Computed values

1. SiTaTi [P4/nmm]: DFT-PBEsol formation energy -0.6 eV per atom
2. Cu2HfP2 [P-3m1]: DFT-r2SCAN lattice constant a 3.781 Å, lattice constant c 6.135 Å, density 8.033 g/cm³, mean distance to the nearest neighbour 2.371 Å [measured: a = 3.799, c = 6.16 Å (powder)]
3. Cd2P2Ra [P-3m1]: PET-MAD-S 1.6 (machine-learned potential) shear modulus (Hill average) 24.36 GPa, Young's modulus (Hill average) 62.78 GPa, elastic constant C11 85.18 GPa, elastic constant C12 30.72 GPa, elastic constant C13 25.99 GPa, elastic constant C33 112.0 GPa
4. Be2CdS2Se [Imm2]: DFT-HSE06 calculated smallest direct gap 2.665 eV
5. CdHg2O5Zn2 [R3m]: SevenNet-0 (machine-learned potential) formation energy -0.8 eV per atom
6. AuCuSi2Y [I-4m2]: DFT (LDA) density of states within about 0.2 eV of the Fermi level 0.205 states/eV per atom
7. Cl3GeH4N [R3], pressure: 0.5 GPa: PBEsol+D3(BJ) (remark: without LO-TO splitting) highest zone-center phonon frequency 3281 cm⁻¹
8. CaMg3 [P6_3/mmc]: r2SCAN+SOC density of states within about 0.2 eV of the Fermi level 0.563 states/eV per atom